Calculated properties

Q: What does PET-OMat-S (machine-learned potential) give for CdSnAs2 (P3m1) (at 3 GPa)?
A: The volume per atom is 28.2 Å3/atom.

Q: What does PET-OMAD-S (machine-learned potential) give for zincblende GaBi (under uniaxial strain of +0.5% in the [110] direction)?
A: The volume per atom is 31.7 Å3/atom.

Task: estimate the DFT (PBE) result for PtNiSi (F4̄3m).
Answer: volume per atom 14.7 Å3/atom

Task: estimate the DFT (r2SCAN) result for ordered Ta₀.₅Nb₀.₅Re (C2/m).
Answer: volume per atom 16.1 Å3/atom

Q: What does DFT (PBEsol) give for In2VPO8 (Amm2) (+1.2% biaxial strain in the (001) plane)?
A: The volume per atom is 13.0 Å3/atom.

Q: What does PET-OMat-S (machine-learned potential) give for SrTiO₃ (P4mm)?
A: The volume per atom is 12.3 Å3/atom.
Measurements on SrTiO3 (Pm-3m) find a volume of 11.91 Å³/atom (diffraction).

Q: What does DFT (PBEsol) give for WMoAl10 (P312)?
A: The volume per atom is 15.2 Å3/atom.

Q: What does DFT-LDA give for CsCl-type NiAl?
A: The volume per atom is 11.2 Å3/atom.
Experiment gives NiAl (Pm-3m) a volume of 11.96 Å³/atom (diffraction).

Q: What does DFT (PBE) give for ordered SnS₁.₇₅Se₀.₂₅ (R3m) (under uniaxial strain of -0.75% in the [11̄00] direction)?
A: The volume per atom is 24.8 Å3/atom.

Q: What does DFT (PBE) give for wurtzite MgTe (at 3 gigapascals)?
A: The volume per atom is 32.0 Å3/atom.
In experiments on MgTe (P63mc) at ambient pressure, the volume is 32.42 Å³/atom (diffraction).

Task: estimate the PET-OMat-S (machine-learned potential) result for FeNiB₂ (I4̄m2) ((100) plane strained biaxially by +3.6%).
Answer: volume per atom 8.3 Å3/atom

Q: What does DFT (PBE) give for InGaAs2 (P3m1)?
A: The volume per atom is 26.7 Å3/atom.

Q: What does DFT (PBEsol) give for MnCoNi2 (Pmmm) (remark: not the ground state)?
A: The volume per atom is 10.8 Å3/atom.

Q: What does PET-OMAD-S+D3(BJ) (machine-learned potential) give for KMo₃S₃ (P6₃/m)?
A: The volume per atom is 18.8 Å3/atom.

Q: What does DFT (PBE) give for TaNb₂N₃ (Pmn2₁) ((001) plane strained biaxially by -1.6%)?
A: The volume per atom is 10.7 Å3/atom.

Q: What does PBE+D3(BJ) give for In8P5As3 (Pm)?
A: The volume per atom is 27.1 Å3/atom.

Q: What does DFT (PBE) give for CoNiAl₂ (P4/mmm) ((110) plane strained biaxially by -2.4%)?
A: The volume per atom is 11.8 Å3/atom.

Q: What does PET-OMAD-S (machine-learned potential) give for HfZrW₂Mo₂ (Imm2) (at 9 gigapascals)?
A: The volume per atom is 17.1 Å3/atom.

Task: estimate the GFN1-xTB (tight binding) result for tsumoite (BiTe) ((0001) plane strained biaxially by -0.8%).
Answer: volume per atom 30.8 Å3/atom
Measurements on unstrained BiTe (P-3m1) find a volume of 33.89 Å³/atom (diffraction).

Task: estimate the MACE-MPA-0 (machine-learned potential) result for TiTaGe₂ (R3̄m).
Answer: volume per atom 17.3 Å3/atom

Q: What does DFT (PBE) give for LaNbO₄ (P4̄m2)?
A: The volume per atom is 12.8 Å3/atom.
Experiment gives LaNbO4 (C2/c) a volume of 13.85 Å³/atom (diffraction).

Task: estimate the SCAN result for RuNbN₂ (P4/mmm).
Answer: volume per atom 10.4 Å3/atom

Task: estimate the DFT (PBEsol) result for Hg2STe (P4/mmm).
Answer: volume per atom 23.9 Å3/atom

Task: estimate the DFT (PBEsol) result for Pb₂ZrTiO₆ (R3m) (under uniaxial strain of -2% in the [0001] direction).
Answer: volume per atom 13.2 Å3/atom

Task: estimate the PBE+U result for CsMnAlF6 (Imma).
Answer: volume per atom 15.9 Å3/atom

Q: What does GFN1-xTB (tight binding) give for W₂MoReS₈ (Pmm2) ((010) plane strained biaxially by +0.75%) (remark: doubtful: it relaxed to a cell whose proportions differ from the given one's by over 8%)?
A: The volume per atom is 17.5 Å3/atom.

Q: What does revPBE give for LiCrF₃ (P2₁3)?
A: The volume per atom is 12.1 Å3/atom.

Q: What does DFT (PBE) give for Sr4Bi3 (I-43d) (+2.4% uniaxial strain along [111])?
A: The volume per atom is 38.3 Å3/atom.
In the lab, unstrained Sr4Bi3 (I-43d) shows a volume of 36.81 Å³/atom (diffraction).

Task: estimate the PET-MAD-S 1.6 (machine-learned potential) result for ordered MgS₀.₆Se₀.₄ (R3m).
Answer: volume per atom 24.1 Å3/atom

Task: estimate the DFT (PBE) result for MgZnO2 (P-4m2) (-0.8% biaxial strain in the (110) plane).
Answer: volume per atom 12.2 Å3/atom

Task: estimate the DFT (r2SCAN) result for ferroelectric orthorhombic ZrO₂ ((001) plane strained biaxially by +2%).
Answer: volume per atom 11.7 Å3/atom
When unstrained ZrO2 (Pca21) is measured, the volume is 11.28 Å³/atom (diffraction).

Q: What does PET-OMat-S (machine-learned potential) give for GaBP₂ (R3m) ((0001) plane strained biaxially by -1.6%)?
A: The volume per atom is 15.6 Å3/atom.